Simulation summary

crystal, symmetry, experimental value, functional, remark, result
hexagonal uranium nickel boride (UNi₄B), P6/mmm, -, r²SCAN, the magnetic order is undecided, maximum atomic magnetic moment μ_max 1.99 μB; magnetic polarization J 0.27 T; absolute value of the spin polarization at EF 0.0 %; energy gain of the FM state over the most stable alternative spin configuration 0.0 meV per magnetic atom
hexagonal Li₄FePt₅ intermetallic, P-6m2, -, r²SCAN, the magnetic order is undecided, maximum atomic magnetic moment μ_max 3.21 μB; magnetic polarization J 0.00 T; absolute value of the spin polarization at EF 0.0 %; energy gain of the FM state over the most stable alternative spin configuration 0.0 meV per magnetic atom
tetragonal lithium nickel hydride (LiNi₃H₄), I4/mmm, -, r²SCAN, the magnetic order is undecided, maximum atomic magnetic moment μ_max 0.18 μB; magnetic polarization J 0.00 T; absolute value of the spin polarization at EF 0.0 %; energy gain of the FM state over the most stable alternative spin configuration -0.8 meV per magnetic atom
rhombohedral Mn₂Ge₃O₈, R-3m, -, HSE, -, maximum atomic magnetic moment μ_max 4.20 μB; magnetic polarization J 0.00 T; energy gain of the FM state over the most stable alternative spin configuration -3 meV per magnetic atom
TlNiO3, R3, -, r²SCAN, -, maximum atomic magnetic moment μ_max 1.42 μB; magnetic polarization J 0.00 T; energy gain of the FM state over the most stable alternative spin configuration -7 meV per magnetic atom
tetragonal Cr₃Sr₂As₂O₂, I4/mmm, "ordered moment 2.68 μB (for Cr, neutron powder diffraction)", r²SCAN, -, maximum atomic magnetic moment μ_max 3.13 μB; magnetic polarization J 0.00 T; absolute value of the spin polarization at EF 0.0 %; energy gain of the FM state over the most stable alternative spin configuration -205 meV per magnetic atom
cubic magnesium nickel oxide (Mg₃NiO₄), Pm-3m, -, HSE, -, maximum atomic magnetic moment μ_max 1.67 μB; magnetic polarization J 0.00 T; energy gain of the FM state over the most stable alternative spin configuration -135 meV per magnetic atom
trigonal actinium cobalt nitride (Ac₇CoN₂), P-3m1, -, r²SCAN, -, maximum atomic magnetic moment μ_max 1.58 μB; magnetic polarization J 0.03 T; absolute value of the spin polarization at EF 5 %
UAu2Ga2, I4/mmm, -, GGA-PBE, -, maximum atomic magnetic moment μ_max 2.46 μB; magnetic polarization J 0.00 T; absolute value of the spin polarization at EF 0.0 %; energy gain of the FM state over the most stable alternative spin configuration -3.4 meV per magnetic atom
orthorhombic cesium iron sulfide (CsFe₂S₃), Cmcm, -, r²SCAN, -, maximum atomic magnetic moment μ_max 3.11 μB; magnetic polarization J 0.00 T
Ti2Mn2SiC3, P63/mmc, -, r²SCAN, -, maximum atomic magnetic moment μ_max 1.84 μB; magnetic polarization J 0.00 T; absolute value of the spin polarization at EF 0.0 %; energy gain of the FM state over the most stable alternative spin configuration -30 meV per magnetic atom
orthorhombic thallium chromium chloride (Tl₃CrCl₅), Cmcm, -, r²SCAN+U+rVV10, -, maximum atomic magnetic moment μ_max 3.49 μB; magnetic polarization J 0.00 T; energy gain of the FM state over the most stable alternative spin configuration -8 meV per magnetic atom
rhombohedral sodium copper iron oxide (Na₂CuFeO₄), R-3m, -, r²SCAN+U, -, maximum atomic magnetic moment μ_max 4.02 μB; magnetic polarization J 0.42 T; energy gain of the FM state over the most stable alternative spin configuration -2 meV per magnetic atom
rhombohedral lanthanum bismuth iodide (La₂BiI), R-3m, -, r²SCAN, -, maximum atomic magnetic moment μ_max 0.22 μB; magnetic polarization J 0.00 T; absolute value of the spin polarization at EF 0.0 %; energy gain of the FM state over the most stable alternative spin configuration -9.6 meV per magnetic atom
tetragonal potassium copper oxide (K₄CuO₄), I4/m, -, r²SCAN+rVV10, the magnetic order is undecided, maximum atomic magnetic moment μ_max 0.23 μB; magnetic polarization J 0.08 T; energy gain of the FM state over the most stable alternative spin configuration 0.0 meV per magnetic atom
monoclinic lithium iron palladium nitride (LiFe₆PdN₂), Cm, -, r²SCAN, -, maximum atomic magnetic moment μ_max 3.07 μB; magnetic polarization J 1.77 T; absolute value of the spin polarization at EF 69 %; energy gain of the FM state over the most stable alternative spin configuration 29.6 meV per magnetic atom
monoclinic MnFe₂O₄ (manganese ferrite), Cm, "MnFe2O4 (spinel, Fd-3m): ordered moment 4.6 μB (for Mn, 4.2 K, tetrahedral A-site average, about 81% Mn, rest Fe, neutron diffraction), saturation magnetisation 0.52 T (300 K)", r²SCAN+U, -, maximum atomic magnetic moment μ_max 3.99 μB; magnetic polarization J 0.76 T; energy gain of the FM state over the most stable alternative spin configuration -120 meV per magnetic atom
MnCo2H3, I41/amd, -, r²SCAN, -, maximum atomic magnetic moment μ_max 2.86 μB; magnetic polarization J 1.75 T; absolute value of the spin polarization at EF 21 %; energy gain of the FM state over the most stable alternative spin configuration 52 meV per magnetic atom
Ag5Fe3Al2S10, Pm, -, r²SCAN, -, maximum atomic magnetic moment μ_max 3.48 μB; energy gain of the FM state over the most stable alternative spin configuration -332.2 meV per magnetic atom
orthorhombic uranium zirconium oxide (UZr₂O₆), Pmmn, -, r²SCAN+rVV10, -, maximum atomic magnetic moment μ_max 1.60 μB; magnetic polarization J 0.00 T; energy gain of the FM state over the most stable alternative spin configuration -21 meV per magnetic atom
Rh2CoSn, I4/mmm, saturation moment per atom 0.61 μB, GGA-PBE, -, maximum atomic magnetic moment μ_max 1.82 μB; magnetic polarization J 0.45 T; absolute value of the spin polarization at EF 59 %; energy gain of the FM state over the most stable alternative spin configuration 82 meV per magnetic atom
tetragonal iron beryllium boride (Fe₆BeB₂), I4/mcm, -, r²SCAN, -, maximum atomic magnetic moment μ_max 2.58 μB; magnetic polarization J 1.98 T; absolute value of the spin polarization at EF 49 %; energy gain of the FM state over the most stable alternative spin configuration 168.6 meV per magnetic atom
hexagonal chromium molybdenum nitride (CrMoN₂), P6₃/mmc, -, r²SCAN, -, maximum atomic magnetic moment μ_max 1.79 μB; magnetic polarization J 0.00 T; absolute value of the spin polarization at EF 0.0 %; energy gain of the FM state over the most stable alternative spin configuration -175 meV per magnetic atom
orthorhombic uranium neptunium rhenium boride (UNpReB₆), Pbam, -, r²SCAN, -, maximum atomic magnetic moment μ_max 3.07 μB; magnetic polarization J 0.00 T; absolute value of the spin polarization at EF 0.0 %; energy gain of the FM state over the most stable alternative spin configuration -33 meV per magnetic atom
monoclinic calcium iron fluoride (CaFeF₆), Cc, -, r²SCAN+U, the magnetic order is undecided, maximum atomic magnetic moment μ_max 3.29 μB; magnetic polarization J 0.42 T; energy gain of the FM state over the most stable alternative spin configuration 0.0 meV per magnetic atom
trigonal scandium magnesium boride (ScMgB), P-3m1, -, r²SCAN, -, maximum atomic magnetic moment μ_max 0.50 μB; magnetic polarization J 0.05 T; absolute value of the spin polarization at EF 9 %; energy gain of the FM state over the most stable alternative spin configuration 3 meV per magnetic atom
monoclinic LaThAl₂ intermetallic, P2₁/m, -, r²SCAN, -, maximum atomic magnetic moment μ_max 0.21 μB; magnetic polarization J 0.12 T; absolute value of the spin polarization at EF 30 %; energy gain of the FM state over the most stable alternative spin configuration 26.5 meV per magnetic atom
orthorhombic cobalt vanadium oxide (CoVO₃), Cmcm, -, r²SCAN+U, -, maximum atomic magnetic moment μ_max 2.52 μB; magnetic polarization J 0.66 T; energy gain of the FM state over the most stable alternative spin configuration 7 meV per magnetic atom
triclinic lithium copper gold fluoride (LiCu₂AuF₈), P-1, -, r²SCAN, -, maximum atomic magnetic moment μ_max 0.73 μB; magnetic polarization J 0.00 T; energy gain of the FM state over the most stable alternative spin configuration -43.3 meV per magnetic atom
orthorhombic calcium iron nitride (CaFe₂N₃), Cmc2₁, -, r²SCAN, -, maximum atomic magnetic moment μ_max 2.83 μB; magnetic polarization J 0.00 T; absolute value of the spin polarization at EF 0.0 %; energy gain of the FM state over the most stable alternative spin configuration -329.2 meV per magnetic atom
cubic KAgF₃ (potassium trifluoroargentate(II)), Fd-3m, "KAgF3 (orthorhombic distorted perovskite, Pnma): ordered moment 0.47 μB (for Ag, 2 K, powder neutron diffraction)", r²SCAN, the magnetic order is undecided, maximum atomic magnetic moment μ_max 0.57 μB; magnetic polarization J 0.13 T; absolute value of the spin polarization at EF 100 %; energy gain of the FM state over the most stable alternative spin configuration 2.9 meV per magnetic atom
orthorhombic copper manganese iron sulfide (Cu₂MnFeS₄), Pmn2₁, -, r²SCAN, -, maximum atomic magnetic moment μ_max 3.87 μB; magnetic polarization J 0.01 T; absolute value of the spin polarization at EF 9 %; energy gain of the FM state over the most stable alternative spin configuration -168.5 meV per magnetic atom